Calculated properties

formula; symmetry; case; theory; volume [Å³ per atom]; experiment
Al6Ni4RhIr; I4mm; -; PBEsol; 12.3; -
HgZn2Co3Zr3; Amm2; -1.5% biaxial strain in the (001) plane; SevenNet-l3i5 (machine-learned potential); 16.2; -
B19 AuTi; Pmma; at 5 GPa; PBEsol; 15.7; AuTi (Pm-3m) at ambient pressure: volume = 17.23 Å³/atom (diffraction)
ZnAuAgSiTe4; I-4; -; WC; 28.9; -
KO; Cmce; +0.75% uniaxial strain along [100]; PET-MAD-S 1.6+D3(BJ) (machine-learned potential); 18.4; unstrained KO (Cmce): volume = 19.10 Å³/atom (diffraction)
tungsten ditelluride (WTe2); P-6m2; -0.5% biaxial strain in the (0001) plane; rev-vdW-DF2; 25.8; -
AlSc3O; Pm-3m; -; LDA; 15.9; -
SrB2PtO6; R-3; -2.4% biaxial strain in the (0001) plane; HSE06; 11.3; -
Sc3Hf2N4; R-3m; -; PET-OMAD-S (machine-learned potential); 12.6; -
SnHgCu2SSe3; Aem2; -; r2SCAN; 24.0; -
AgPtIr3; R3m; at 2.5 GPa; PBEsol; 14.6; -
MgZrRuRh; P-42m; -; PBEsol; 15.8; -